Computed values

As measured, GaP (F-43m) has a volume of 20.24 Å³/atom (diffraction). When hexagonal gallium(III) phosphide (P-6m2) is calculated with LDA, the mean atomic volume is 17 Å^3/atom. We ran GFN1-xTB (tight binding) on W3MoS3Se5 (P3m1) and found that its mean atomic volume is 18 Å^3/atom. We ran PET-OMAD-S (machine-learned potential) on monoclinic Ta3NbCN3 (Cm) (at 6 GPa) and found that its mean atomic volume is 13 Å^3/atom. We ran r²SCAN on trigonal ordered Mg0.5Zn0.5S0.5Se0.5 (P3m1) and found that its mean atomic volume is 23 Å^3/atom. We ran PET-MAD-S 1.6 (machine-learned potential) on Ti2PdAu (Pmm2) (+1.5% uniaxial strain along [001]) and found that its mean atomic volume is 16 Å^3/atom. When Pt6GeSi2 (P31m) (+2.25% biaxial strain in the (0001) plane) is calculated with PET-MAD-S 1.6 (machine-learned potential), the mean atomic volume is 15 Å^3/atom. When In3GaPSb3 (Pmm2) (+1.5% biaxial strain in the (001) plane) is calculated with GGA-PBEsol, the mean atomic volume is 31 Å^3/atom. We ran r²SCAN on SrTi2PbO6 (P4/mmm) (at 2 GPa) and found that its mean atomic volume is 12 Å^3/atom. When tetragonal CsAsTe2 (P4/mbm) is calculated with GGA-PBEsol, the mean atomic volume is 37 Å^3/atom. We ran PBE+U on orthorhombic Sr2CaMn3O9 (strontium calcium manganese oxide) (Fmm2) and found that its mean atomic volume is 11 Å^3/atom. When orthorhombic Lu9V10Ge10 (lutetium vanadium germanide) (Immm) is calculated with GGA-PBE, the mean atomic volume is 18 Å^3/atom. When cubic NaBaZrBiO6 (F-43m) is calculated with GGA-PBEsol, the mean atomic volume is 14 Å^3/atom. We ran GFN1-xTB (tight binding) on orthorhombic intermetallic W6Ag (Fmmm) (biaxial ε∥ = -0.8%, (100) plane) and found that its mean atomic volume is 17 Å^3/atom. We ran PET-OMAD-S (machine-learned potential) on Sn3GeSi2N8 (C2) (-0.8% uniaxial strain along [010]) and found that its mean atomic volume is 12 Å^3/atom. We ran PET-OMat-S (machine-learned potential) on monoclinic Y2Sc2InN5 (yttrium scandium indium nitride) (C2/m) and found that its mean atomic volume is 13 Å^3/atom. When rhombohedral Zr2Nb2CrC5 (zirconium niobium chromium carbide) (R-3m) is calculated with GGA-PBE (remark: doubtful), the mean atomic volume is 11 Å^3/atom. When orthorhombic NbW2MoS8 (niobium tungsten molybdenum sulfide) (Pmm2) (biaxial ε∥ = +1%, (010) plane) is calculated with PBE+D3(BJ), the mean atomic volume is 18 Å^3/atom. Measurements on AlSb (F-43m) find a volume of 28.86 Å³/atom (diffraction). We ran PET-MAD-S 1.6 (machine-learned potential) on cubic aluminum antimonide (F-43m) and found that its mean atomic volume is 30 Å^3/atom. In experiments on In (I4/mmm), the volume is 26.02 Å³/atom (diffraction). We ran GGA-PBEsol on tetragonal indium (I4/mmm) and found that its mean atomic volume is 25 Å^3/atom. Measurements on LaAlO3 (Pm-3m) find a volume of 11.08 Å³/atom (diffraction). We ran GGA-PBE on cubic LaAlO3 (Pm-3m) and found that its mean atomic volume is 11 Å^3/atom. When vacancy-ordered double perovskite Cs2PdCl6 (Fm-3m) is calculated with GGA-PBE, the mean atomic volume is 33 Å^3/atom. We ran PBE+D3(BJ) on monoclinic intermetallic PbSn9 (C2) (at 4 GPa) and found that its mean atomic volume is 27 Å^3/atom. When trigonal TaSi3C2Ge2 (P3m1) is calculated with GFN1-xTB (tight binding), the mean atomic volume is 15 Å^3/atom. We ran PET-MAD-S 1.6 (machine-learned potential) on monoclinic GeSi2N4 (Pm) (biaxial ε∥ = -0.8%, (001) plane) and found that its mean atomic volume is 11 Å^3/atom. We ran LDA on monoclinic In4Ga2Sb3As3 (Cm) and found that its mean atomic volume is 29 Å^3/atom. We ran r²SCAN on Cd3MnTe4 (Pmm2) (+4.5% biaxial strain in the (001) plane) and found that its mean atomic volume is 35 Å^3/atom. When trigonal ordered Hg0.5Zn0.5Se (P3m1) (ordered, space group P3m1, 25% unlike pairs) is calculated with PET-MAD-S 1.6 (machine-learned potential), the mean atomic volume is 26 Å^3/atom. Measurements on Sr2InTaO6 (C2/m) find a volume of 13.61 Å³/atom (diffraction). We ran GGA-PBEsol on tetragonal Sr2InTaO6 (strontium indium tantalum oxide) (P4/mmm) and found that its mean atomic volume is 14 Å^3/atom. We ran PBE+D3(BJ) on orthorhombic SnTeO4 (Cmmm) and found that its mean atomic volume is 14 Å^3/atom. Experimentally, MnTe (P63/mmc) has a volume of 25.20 Å³/atom (diffraction). We ran GGA-PBEsol on orthorhombic manganese(II) telluride (Cmcm) (remark: doubtful) and found that its mean atomic volume is 22 Å^3/atom. When SnGeSeTe (R3m) (+3% biaxial strain in the (0001) plane) is calculated with MACE-MPA-0 (machine-learned potential), the mean atomic volume is 29 Å^3/atom. When hexagonal intermetallic In2Bi (P6/mmm) is calculated with SevenNet-0 (machine-learned potential), the mean atomic volume is 29 Å^3/atom.